MS2 run on A15 V3Ge finished: volume = 13.2 Å³/atom [lab value: volume 13.61 Å³/atom (diffraction)]
DFT (r2SCAN) run on B2 RuSc [Pm-3m, No. 221] finished: volume = 16.3 Å³/atom [lab value: volume 16.43 Å³/atom (diffraction)]
SevenNet-0 (machine-learned potential) run on hcp Sc [P63/mmc, No. 194], pressure: 4.5 GPa finished: volume = 22.8 Å³/atom [lab value: Sc (P63/mmc) at ambient pressure: volume 25.00 Å³/atom (diffraction)]
DFT (PBE) run on PdCd [P-6m2, No. 187] finished: volume = 17.9 Å³/atom [lab value: PdCd (P4/mmm): volume 16.64 Å³/atom (diffraction)]
DFT (LDA) run on collapsed tetragonal Fe2CaAs2 finished: volume = 15.3 Å³/atom
DFT (LDA) run on V2TiB6 [R-3m, No. 166] finished: volume = 7.7 Å³/atom
rigid-ion Morse (force field) run on ZrO2 [P42/nmc], +3% biaxial strain in the (001) plane (remark: doubtful) finished: volume = 11.6 Å³/atom [lab value: unstrained ZrO2 (P42/nmc): volume 11.16 Å³/atom (diffraction)]
DFT (PBEsol) run on KN3 [R-3m, No. 166] finished: volume = 20.2 Å³/atom [lab value: KN3 (I4/mcm): volume 16.62 Å³/atom (diffraction)]
PET-OMAD-S (machine-learned potential) run on wurtzite HgTe [P63mc] finished: volume = 34.6 Å³/atom [lab value: HgTe (F-43m): volume 33.85 Å³/atom (diffraction)]
DFT (PBEsol) run on half-Heusler BiNiY finished: volume = 21.7 Å³/atom
PET-OMAD-S (machine-learned potential) run on Na8S3O [Pm-3m, No. 221] finished: volume = 20.6 Å³/atom
DFT (PBEsol) run on NbAs [I41md, No. 109] finished: volume = 17.1 Å³/atom [lab value: volume 17.39 Å³/atom (diffraction)]
MACE-MPA-0 (machine-learned potential) run on AlB2-type ZrB2, +0.5% biaxial strain parallel to (10-10) finished: volume = 10.5 Å³/atom [lab value: unstrained ZrB2 (P6/mmm): volume 10.18 Å³/atom (diffraction)]
PET-OMAD-S (machine-learned potential) run on Nb2MoZrN4 [P-6m2, No. 187] finished: volume = 10.6 Å³/atom
PET-OMAD-S (machine-learned potential) run on TiNb2C3 [Immm, No. 71] finished: volume = 10.7 Å³/atom
DFT (LDA) run on AlB2-type TiB2 [P6/mmm, No. 191] finished: volume = 8.2 Å³/atom [lab value: volume 8.55 Å³/atom (diffraction)]
Stillinger-Weber (force field) run on Zn4Se3S [P-43m] finished: volume = 22.1 Å³/atom
DFT (PBE) run on zinc-blende BP [F-43m, No. 216], pressure: 20 GPa finished: volume = 10.6 Å³/atom [lab value: BP (F-43m) at ambient pressure: volume 11.77 Å³/atom (diffraction)]
DFT (PBEsol) run on TiF2 [Fm-3m] finished: volume = 11.0 Å³/atom [lab value: volume 11.42 Å³/atom (diffraction)]
DFT (PBE) run on L1₁-ordered CuPt, uniaxial strain ∥ [0001]: +1.5% finished: volume = 14.1 Å³/atom
DFT (LDA) run on GaAs finished: volume = 22.3 Å³/atom [lab value: volume 22.59 Å³/atom (diffraction)]
DFT (PBEsol) run on CaC2-I, uniaxial strain ∥ [110]: +1.5% finished: volume = 15.6 Å³/atom [lab value: unstrained CaC2 (P-1): volume 16.32 Å³/atom (diffraction)]
DFT (PBE) run on AuLi3 [Fm-3m, No. 225] finished: volume = 15.6 Å³/atom [lab value: volume 15.64 Å³/atom (diffraction)]
MACE-MPA-0 (machine-learned potential) run on LiInO2 [I41/amd] finished: volume = 11.4 Å³/atom